Simulation summary

Measurements on Ga2O3 (C2/m) find a = 4.982, c = 13.433 Å (298 K, on the paper's own axes). Calculations on beta-Ga2O3 [C2/m, monoclinic] with DFT-PBEsol yield a length of lattice vector a of 12.294 Å, a unit cell dimension b of 3.052 Å, a lattice parameter c of 5.819 Å and an interaxial angle β of 103.76 degrees. With PBE0, we obtain for K2Mo3O10 [C2/c, monoclinic] a length of lattice vector a of 14.214 Å, a unit cell dimension b of 8.267 Å, a lattice parameter c of 8.819 Å and an interaxial angle β of 98.79 degrees. Measurements on Hg3Se2Br2 (C2/m) find a = 17.529, b = 9.408, c = 9.775 Å (on the paper's own axes). Calculations on Hg3Se2Br2 [C2/m] with r²SCAN-L yield a length of lattice vector a of 17.901 Å, a unit cell dimension b of 9.545 Å, a lattice parameter c of 9.974 Å and an interaxial angle β of 90.69 degrees. In experiments on CaSnO3 (Pnma), a = 3.93 Å (E2_1 (perovskite type), on the paper's own axes). With r²SCAN+rVV10, we obtain for CaSnO3 [Pnma] a length of lattice vector a of 5.671 Å, a unit cell dimension b of 7.871 Å and a lattice parameter c of 5.498 Å. When Li2SO4·H2O (P21) is measured, a = 5.448, b = 4.834, c = 8.141 Å (single crystal, 90 K, single-crystal X-ray diffraction, on the paper's own axes). With BEEF-vdW, we obtain for Li2SO4·H2O [P2_1, monoclinic] a length of lattice vector a of 5.555 Å, a unit cell dimension b of 4.957 Å, a lattice parameter c of 8.292 Å and an interaxial angle β of 107.63 degrees. As measured, NiSO4 (Cmcm) has a = 5.155, b = 7.842, c = 6.338 Å (diffraction, on the paper's own axes). With rVV10, we obtain for NiSO4 [Cmcm, orthorhombic] a length of lattice vector a of 5.218 Å, a unit cell dimension b of 7.908 Å and a lattice parameter c of 6.358 Å. As measured, PbSO4 (Pnma) has a = 8.48 Å (synchrotron powder XRD, on the paper's own axes). With DFT-r2SCAN, we obtain for anglesite (PbSO4) [Pnma] a length of lattice vector a of 8.454 Å, a unit cell dimension b of 5.413 Å and a lattice parameter c of 6.979 Å. In experiments on Pb7Bi4Se13 (C2/m), a = 13.991, b = 4.262, c = 23.432 Å (300 K, on the paper's own axes). Calculations on Pb7Bi4Se13 [C2/m, monoclinic] with DFT-PBE yield a length of lattice vector a of 14.314 Å, a unit cell dimension b of 4.281 Å, a lattice parameter c of 24.010 Å and an interaxial angle β of 96.72 degrees. With optB86b-vdW, we obtain for SrMgF4 [P2_1, monoclinic] a length of lattice vector a of 7.504 Å, a unit cell dimension b of 16.968 Å, a lattice parameter c of 7.822 Å and an interaxial angle β of 104.98 degrees. Measurements on Sc5Sn3 (P63/mcm) find a = 8.35, c = 6.055 Å (diffraction). Calculations on Sc5Sn3 [P6_3/mcm, hexagonal] with DFT-PBEsol yield a length of lattice vector a of 8.350 Å and a lattice parameter c of 6.009 Å. In experiments on YNi (Pnma), a = 7.156, b = 4.124, c = 5.515 Å (diffraction, on the paper's own axes). Calculations on FeB-type YNi with RPBE yield a length of lattice vector a of 7.230 Å, a unit cell dimension b of 4.169 Å and a lattice parameter c of 5.567 Å. In experiments on Hf2SnC (P63/mmc), a = 3.32, c = 14.388 Å. Calculations on Hf2SnC MAX phase [P6_3/mmc, hexagonal] with PBE0 yield a length of lattice vector a of 3.316 Å and a lattice parameter c of 14.519 Å. As measured, CrTe2 (P-3m1) has a = 3.79, c = 6.1 Å (1T, quoted from earlier experiment). Calculations on 1T-CrTe2 with PBE0 yield a length of lattice vector a of 3.876 Å and a lattice parameter c of 6.090 Å. In the lab, CdCl2 (R-3m) shows a = 3.854, c = 17.46 Å (hexagonal). Calculations on CdCl2 [R-3m, rhombohedral] with MS2 yield a length of lattice vector a of 3.847 Å and a lattice parameter c of 18.774 Å. Measurements on MgI2 (P-3m1) find a = 4.14 Å (CdI2 type). Calculations on CdI2-type MgI2 [P-3m1] with BEEF-vdW yield a length of lattice vector a of 4.240 Å and a lattice parameter c of 7.315 Å. When ZrC (Fm-3m) is measured, a = 4.687 Å (NaCl type). Calculations on rock-salt ZrC with rVV10 yield a length of lattice vector a of 4.740 Å. As measured, Ni3Si (Pm-3m) has a = 3.5 Å (L1_2). Calculations on β1-Ni3Si with BEEF-vdW yield a length of lattice vector a of 3.522 Å. Measurements on Cs2CdGe3S8 (P212121) find a = 7.419, b = 12.51, c = 17.084 Å (293 K, diffraction, on the paper's own axes). With r²SCAN+D3, we obtain for Cs2CdGe3S8 [P2_12_12_1, orthorhombic] a length of lattice vector a of 7.437 Å, a unit cell dimension b of 12.415 Å and a lattice parameter c of 17.128 Å. As measured, EuF2 (Fm-3m) has a = 5.835 Å (CaF2 type, powder, 303 K, X-ray diffraction). Calculations on cubic EuF2 with vdW-DF2 yield a length of lattice vector a of 5.949 Å. Calculations on FeB-type YPt [Pnma] with DFT-r2SCAN yield a length of lattice vector a of 7.059 Å, a unit cell dimension b of 4.504 Å and a lattice parameter c of 5.550 Å. As measured, AlN (F-43m) has a = 4.38 Å (zincblende, 298 K). Calculations on AlN [F-43m] with vdW-DF-cx yield a length of lattice vector a of 4.388 Å. Experimentally, Li2ZnSnSe4 (Pc) has a = 6.685, b = 7.03 Å (single crystal, 296 K, single-crystal X-ray diffraction, on the paper's own axes). With DFT-HSE06, we obtain for wurtz-kesterite Li2ZnSnSe4 a length of lattice vector a of 6.727 Å, a unit cell dimension b of 7.073 Å, a lattice parameter c of 10.728 Å and an interaxial angle β of 128.82 degrees. Measurements on Pt5Se4 (P21/c) find a = 6.577, b = 4.61, c = 11.122 Å (X-ray diffraction, on the paper's own axes). With HSEsol, we obtain for luberoite (Pt5Se4) a length of lattice vector a of 6.548 Å, a unit cell dimension b of 4.581 Å, a lattice parameter c of 11.057 Å and an interaxial angle β of 101.78 degrees. Experiment gives BaMoO4 (I41/a) a = 5.572, c = 12.8 Å (tetragonal, ball-milled 5 h at 500 rpm, 24 nm crystallites, powder XRD). With optB88-vdW, we obtain for tetragonal BaMoO4 a length of lattice vector a of 5.613 Å and a lattice parameter c of 12.786 Å. In the lab, BaGe2 (I41/amd) shows a = 4.755, c = 14.731 Å (diffraction). With revPBE, we obtain for ThSi2-type BaGe2 [I41/amd] a length of lattice vector a of 4.862 Å and a lattice parameter c of 14.986 Å. As measured, Ba5In4Te4S7 (Imm2) has a = 4.376, b = 39.11, c = 7.345 Å (293 K, diffraction, on the paper's own axes). Calculations on Ba5In4Te4S7 [Imm2, orthorhombic] with DFT-r2SCAN yield a length of lattice vector a of 4.411 Å, a unit cell dimension b of 39.498 Å and a lattice parameter c of 7.428 Å. Measurements on LiVO2 (R-3m) find a = 2.841, c = 14.75 Å (layered). With DFT (LDA), we obtain for layered LiVO2 [R-3m, rhombohedral] a length of lattice vector a of 2.730 Å and a lattice parameter c of 14.653 Å. In experiments on Cr3B4 (Immm), a = 2.952, b = 2.986, c = 13.02 Å (diffraction, on the paper's own axes). With DFT-HSE06, we obtain for Cr3B4 [Immm] a length of lattice vector a of 2.927 Å, a unit cell dimension b of 3.138 Å and a lattice parameter c of 12.965 Å. Experimentally, BaEu2ZnO5 (Pnma) has a = 12.536, b = 5.791, c = 7.179 Å (powder X-ray Rietveld refinement, on the paper's own axes). Calculations on BaEu2ZnO5 [Pnma, orthorhombic] with r²SCAN0 yield a length of lattice vector a of 12.468 Å, a unit cell dimension b of 5.757 Å and a lattice parameter c of 7.157 Å. Experimentally, ZrSi (Pnma) has a = 6.993, b = 3.784, c = 5.3 Å (powder, Debye-Scherrer XRD, on the paper's own axes). With PBE+D3, we obtain for α-ZrSi [Pnma] a length of lattice vector a of 6.931 Å, a unit cell dimension b of 3.760 Å and a lattice parameter c of 5.269 Å. Experiment gives PbWO4 (I41/a) a = 5.451, c = 12.034 Å (scheelite type). Calculations on tetragonal PbWO4 with rVV10 yield a length of lattice vector a of 5.528 Å and a lattice parameter c of 12.151 Å. When TmIn3 (Pm-3m) is measured, a = 4.455 Å (diffraction). Calculations on TmIn3 [Pm-3m, cubic] with DFT-r2SCAN yield a length of lattice vector a of 4.575 Å.